- CsCl-type IrAl, (001)-plane biaxial strain: -0.5%: PBE (remark: without LO-TO splitting) highest zone-center phonon 293 cm⁻¹
- delafossite CuAlO2 [R-3m], +0.5% biaxial strain in the (0001) plane: PBEsol (remark: without LO-TO splitting) highest zone-center phonon 753 cm⁻¹; vs experiment: unstrained CuAlO2 (delafossite 3R, R-3m): highest zone-centre phonon 773 cm⁻¹ (powder, 300 K, Raman spectroscopy)
- δ′-LiAl3: PBEsol (remark: without LO-TO splitting) highest zone-center phonon 369 cm⁻¹
- ordered Ga0.5Al0.5N [P4/mmm], [001] axis strained uniaxially by -2%: r2SCAN (remark: without LO-TO splitting) highest zone-center phonon 719 cm⁻¹
- ordered Sc0.5In0.5N [R-3m]: PBE (remark: without LO-TO splitting) highest zone-center phonon 563 cm⁻¹
- rock-salt SrO [Fm-3m], at 12 GPa: PBEsol (remark: without LO-TO splitting) highest zone-center phonon 268 cm⁻¹; vs experiment: SrO (Fm-3m) at ambient pressure: highest zone-centre phonon 227 cm⁻¹ (infrared dielectric response)
- YMgGe [P63/mmc]: PET-OMat-S (machine-learned potential) (remark: without LO-TO splitting) highest zone-center phonon 304 cm⁻¹
- cubic CdF2, (001)-plane biaxial strain: -1.6%: PBEsol (remark: without LO-TO splitting) highest zone-center phonon 323 cm⁻¹; vs experiment: unstrained CdF2 (Fm-3m): highest zone-centre phonon 315 cm⁻¹ (300 K, Raman scattering)
- NaIn [Fd-3m], +1.2% biaxial strain in the (001) plane: r2SCAN (remark: without LO-TO splitting) highest zone-center phonon 174 cm⁻¹
- NaSnAs [P63mc]: PET-OMAD-S (machine-learned potential) (remark: without LO-TO splitting) highest zone-center phonon 218 cm⁻¹
- TiWRhCu [P4mm]: PBEsol (remark: without LO-TO splitting) highest zone-center phonon 273 cm⁻¹
- cubic diamond (C): PET-OMAD-S (machine-learned potential) (remark: without LO-TO splitting) highest zone-center phonon 1272 cm⁻¹; vs experiment: highest zone-centre phonon 1332 cm⁻¹ (diamond, single crystal, T2g, Raman)
- zinc-blende GaSb, (001)-plane biaxial strain: +1%: PET-MAD-S 1.6 (machine-learned potential) (remark: without LO-TO splitting) highest zone-center phonon 218 cm⁻¹; vs experiment: unstrained GaSb (zinc blende, F-43m): highest zone-centre phonon 225.6 cm⁻¹ (Raman scattering)
- C49-TiSi2: PET-OMAD-S (machine-learned potential) (remark: without LO-TO splitting) highest zone-center phonon 458 cm⁻¹
- rock-salt CaS, under 1 GPa: PBEsol (remark: without LO-TO splitting) highest zone-center phonon 239 cm⁻¹; vs experiment: CaS (Fm-3m) at ambient pressure: highest zone-centre phonon 232 cm⁻¹ (infrared spectroscopy)
- Mg3Sb2 [P-3m1], -1.5% uniaxial strain along [11-20], other dimensions held: r2SCAN (remark: without LO-TO splitting) highest zone-center phonon 255 cm⁻¹